DFT-r2SCAN predicts that Ni3Sn-type LaAl3 [P63/mmc] has a bulk modulus B0 of 65 GPa. When it is measured, the bulk modulus is 63 GPa (high-pressure equation of state).
r2SCAN+rVV10 gives Cs2Zr(PO4)2 [P-3m1, No. 164] a bulk modulus B0 of 59 GPa.